Crystal  Symmetry  Case  Theory  Remark  Result  experiment
MgZn3Se4  P3m1  -  r²SCAN  -  calculated smallest valence-to-conduction band gap at the same k-point 1.925 eV  -
Ti₂Si₃C₃Sn₂  R3m, No. 160  -  LDA  -  D_calc 5.039 g cm⁻³; mean nearest-neighbour distance 2.121 Å; a 3.129 Å; c-axis length 52.86 Å; d_avg (Ti site to first-shell neighbours) 2.601 Å  -
HfZrTiSe6  -  sheet, -0.75% biaxial strain in its plane  HSE06  doubtful: the step to a band edge, which was taken from another method's bands, may not hold here  calculated smallest valence-to-conduction band gap at the same k-point 1.297 eV  -
TaNb₂VO₁₀  Pm, No. 6  -  r²SCAN  -  me* 2.13 m_e  -
W₃MoGeSi₇  Cm, No. 8  -  PBEsol  -  E_f -0.43 eV per atom  -
CuO  Fm-3m  -  PBE  -  atomic volume 9.6 Å³ per atom  CuO (C2/c): volume = 10.13 Å³/atom (diffraction)
Re₃FeSi₄  R3, No. 146  -  optB88-vdW  doubtful: it includes the strain energy of another functional's geometry  E_f -0.22 eV per atom  -
PbCdSSe  R3m, No. 160  uniaxial strain ∥ [0001]: -2%  PBEsol  -  E_strain 1.649 meV/atom; uniaxial stress (tension positive) -1.097 GPa  -